First-principles data

## CdZn6S7 [R3m], [11-20]–[0001] shear strain: +3.6%
PET-OMat-S (machine-learned potential) results
remark: without LO-TO splitting
top optical phonon: 332 cm-1

## K2NaBi [P6_3/mmc], biaxial ε∥ = -3%, (0001) plane
PBEsol results
remark: without LO-TO splitting
top optical phonon: 165 cm-1

## CsPSSe2 [Immm], uniaxially strained by -0.8% along [100]
PET-OMAD-S (machine-learned potential) results
remark: without LO-TO splitting
top optical phonon: 506 cm-1

## Ni3ZnAl2 [P4/mmm]
GAM results
remark: without LO-TO splitting
top optical phonon: 335 cm-1

## CaIrNiSi2 [I-4m2]
PET-OMat-S (machine-learned potential) results
remark: without LO-TO splitting
top optical phonon: 398 cm-1

## CeIrCoO6 [P312]
MACE-MPA-0 (machine-learned potential) results
remark: without LO-TO splitting
top optical phonon: 641 cm-1

## BiSeBr [P2_1/m], [010]–[100] shear strain: +1.12%
HSE06+D3 results
remark: without LO-TO splitting
top optical phonon: 185 cm-1
measured: BiSeBr (Pnma): highest zone-centre phonon = 180 cm⁻¹ (film, Raman)

## RbLi2As [R-3m]
PBEsol results
remark: without LO-TO splitting
top optical phonon: 432 cm-1

## CaAl2SeTe3 [P1]
r2SCAN results
remark: doubtful: the cells may differ in a second way, such as a distortion that only some of them made, so their differences needn't come from the stated change; without LO-TO splitting
top optical phonon: 364 cm-1

## Al2Te3 [Imm2]
PET-OMAD-S (machine-learned potential) results
remark: without LO-TO splitting
top optical phonon: 348 cm-1

## Ag2SiSe3 [P2_1/c]
SevenNet-0 (machine-learned potential) results
remark: without LO-TO splitting
top optical phonon: 420 cm-1

## HRhO2 [Pmn21]
r2SCAN+D3(BJ) results
remark: without LO-TO splitting
top optical phonon: 3670 cm-1

## CdMn2TiO6 [R3]
HSE06 results
remark: without LO-TO splitting
top optical phonon: 675 cm-1

## NaGaIn2F6 [R-3m]
PET-MAD-S 1.6 (machine-learned potential) results
remark: without LO-TO splitting
top optical phonon: 518 cm-1

## Sn3Ge8Pb [P3m1], -1.5% biaxial strain in the (11-20) plane
GFN1-xTB (tight binding) results
remark: without LO-TO splitting
top optical phonon: 247 cm-1

## TiMo2SiC2 [P6_3/mmc]
PBEsol results
remark: without LO-TO splitting
top optical phonon: 697 cm-1

## Co2Ag3 [R-3m]
PET-OMat-S (machine-learned potential) results
remark: without LO-TO splitting
top optical phonon: 210 cm-1

## Pb2Sn2HgS5 [Cm], biaxial ε∥ = +0.75%, (010) plane
MACE-MPA-0 (machine-learned potential) results
remark: without LO-TO splitting
top optical phonon: 337 cm-1

## Ca2IrGaN [P4/mmm]
vdW-DF-cx results
remark: without LO-TO splitting
top optical phonon: 832 cm-1

## Ru2CuAl3 [Cmmm]
PET-OMAD-S (machine-learned potential) results
remark: without LO-TO splitting
top optical phonon: 390 cm-1

## Ba2LuSbO6 [Fm-3m]
r2SCAN+D3(BJ) results
remark: without LO-TO splitting
top optical phonon: 768 cm-1

## MoNiGa [Imma]
PET-OMat-S (machine-learned potential) results
remark: without LO-TO splitting
top optical phonon: 400 cm-1

## rock-salt ScS, uniaxially strained by +2.4% along [110]
PBEsol results
remark: without LO-TO splitting
top optical phonon: 328 cm-1

## NbSn2S6 [R-3]
rVV10 results
remark: without LO-TO splitting
top optical phonon: 323 cm-1

## Ag4Zn2InGa [Cmmm], +1.5% uniaxial strain along [001]
HSE06 results
remark: without LO-TO splitting
top optical phonon: 163 cm-1

## VGa3 [I4/mmm]
HISS results
remark: without LO-TO splitting
top optical phonon: 269 cm-1

## Al3B2As5 [R3m], biaxial ε∥ = +2.4%, (10-10) plane
PET-OMat-S (machine-learned potential) results
remark: without LO-TO splitting
top optical phonon: 628 cm-1

## Ga4PAsSb2 [Pmm2]
LDA results
remark: without LO-TO splitting
top optical phonon: 333 cm-1

## cubic KTaO3
r2SCAN results
remark: without LO-TO splitting
top optical phonon: 536 cm-1
measured: highest zone-centre phonon = 546 cm⁻¹ (single crystal, 300 K, hyper-Raman scattering)

## Cd5SeTe4 [R3m], ε_biax = -3% in the (0001) plane, all other strains zero
HSE06 results
remark: without LO-TO splitting
top optical phonon: 197 cm-1

## Cs2PtS2 [Immm]
PET-OMAD-S (machine-learned potential) results
remark: without LO-TO splitting
top optical phonon: 340 cm-1

## V2WMo [Fm-3m]
HSE06 results
remark: without LO-TO splitting
top optical phonon: 301 cm-1